Computed values

Task: estimate the HSE06 result for RbHgF2Br (P21/m).
Answer: theoretical smallest valence-to-conduction band gap at the same k-point 3.869 eV

Task: estimate the GGA-PBEsol result for In$_{2}$Al$_{2}$PAs$_{3}$(11-20) (P3m1) (8.2 Å thick layer).
Answer: theoretical smallest valence-to-conduction band gap at the same k-point 1.533 eV

Task: estimate the GGA-PBEsol result for InAlSe$_{2}$(001) (C2/c) (22.1 Å thick layer).
Answer: theoretical smallest valence-to-conduction band gap at the same k-point 0.254 eV

Q: What does HSE06 give for KPdH (Cmcm)?
A: The theoretical smallest valence-to-conduction band gap at the same k-point is 1.907 eV.

Task: estimate the HISS result for Pb$_{2}$HgS$_{2}$I$_{2}$(010) (C2/m) (6.6 Å thick layer).
Answer: theoretical smallest valence-to-conduction band gap at the same k-point 2.985 eV

Task: estimate the PBEsol+D3(BJ) result for a Ba2AuN(11-20) slab (R3m) (6.0-Å-thick slab).
Answer: theoretical smallest valence-to-conduction band gap at the same k-point 0.553 eV

Q: What does HSE06 give for CsO$_{4}$Br(001) (I4$_{1}$/amd) (18.5 Å thick layer)?
A: The theoretical smallest valence-to-conduction band gap at the same k-point is 5.867 eV.

Q: What does HSE06 give for SrRu$_{2}$O$_{6}$(11-20) (P-31m) (10.5 Å thick layer) (remark: doubtful: the k-points may have missed a band edge, or a crossing of bands)?
A: The theoretical smallest valence-to-conduction band gap at the same k-point is 0.209 eV.
Experimentally, bulk SrRu2O6 (P-31m) has a band gap of 0.4 eV (single crystal, 10 K, Ru L3 RIXS).

Task: estimate the HSE06 result for Ag$_{2}$InGaTe$_{4}$ (I-42m).
Answer: theoretical smallest valence-to-conduction band gap at the same k-point 0.615 eV and harmonic average of the effective mass of holes over crystal directions 0.175 m₀
In the lab, AgGa0.5In0.5Te2 (alloy, I-42d) shows a band gap of 1.14 eV (film, optical absorption).

Q: What does r²SCAN give for a sheet of Hf4ZrS8Te2 (C2/m) (2 layers)?
A: The theoretical smallest valence-to-conduction band gap at the same k-point is 0.261 eV.

Task: estimate the HSE06+D3 result for a freestanding sheet of Hf$_{4}$ZrS$_{10}$ (C2/m) (1 layer thick).
Answer: theoretical smallest valence-to-conduction band gap at the same k-point 2.073 eV

Q: What does HSE06 give for Na$_{2}$CdSiSe$_{4}$ (I-4)?
A: The theoretical smallest valence-to-conduction band gap at the same k-point is 3.089 eV.

Q: What does GGA-PBEsol give for In$_{4}$GaP$_{4}$As(100) (I-4m2) (4.1 Å thick layer)?
A: The theoretical smallest valence-to-conduction band gap at the same k-point is 1.223 eV.

Task: estimate the HSE12 result for In2AlN3 (I-4m2).
Answer: theoretical smallest valence-to-conduction band gap at the same k-point 1.934 eV

Task: estimate the LDA result for a freestanding sheet of Sn$_{2}$SSe$_{3}$ (Cm) (1 layer thick).
Answer: theoretical smallest valence-to-conduction band gap at the same k-point 0.874 eV

Q: What does SOGGA give for a freestanding sheet of CaTlI$_{3}$ (P2$_{1}$/m) (1 layer thick)?
A: The theoretical smallest valence-to-conduction band gap at the same k-point is 3.255 eV.